DFT results

Co2 Ir1 Ni1 [Pmm2]
functional: GGA-PBE
volume: 12.0 Å³ per atom

Co2PdNi [P21/m]
functional: MACE-MPA-0 (machine-learned potential)
volume: 12.2 Å³ per atom

ordered WS1.5Se0.5 [P3m1], under uniaxial strain of +1% in the [11-20] direction
functional: DFT-LDA
volume: 17.8 Å³ per atom

thortveitite-type magnesium diarsenate
functional: MACE-MPA-0+D3(BJ) (machine-learned potential)
volume: 12.1 Å³ per atom
experiment: volume = 11.77 Å³/atom (diffraction)

Ni1 Pd1 Pt2 Si4 [Pm], under biaxial strain of +2% in the (100) plane
functional: GGA-PBEsol
volume: 14.4 Å³ per atom

Al1 Cu1 Rh1 [Pmmm]
functional: GGA-PBEsol
volume: 15.6 Å³ per atom

Heusler Co2FeSi
functional: GGA-PBE
volume: 11.1 Å³ per atom

PbTiO3 (lead titanium oxide) [Pm-3m], at 5 GPa
functional: revTPSS
volume: 11.9 Å³ per atom
experiment: PbTiO3 (P4mm) at ambient pressure: volume = 12.66 Å³/atom (90 K, diffraction)

NaGeI3 [R3m]
functional: DFT-LDA
volume: 39.7 Å³ per atom

Al3 As3 Ga1 Sb1 [R3m]
functional: PET-MAD-S 1.6+D3(BJ) (machine-learned potential)
volume: 24.1 Å³ per atom

Ge2 Sb2 Se5 [Cm]
functional: GGA-PBE
volume: 27.0 Å³ per atom

TiMo2Ni9 [R3m]
functional: GGA-PBEsol
volume: 11.4 Å³ per atom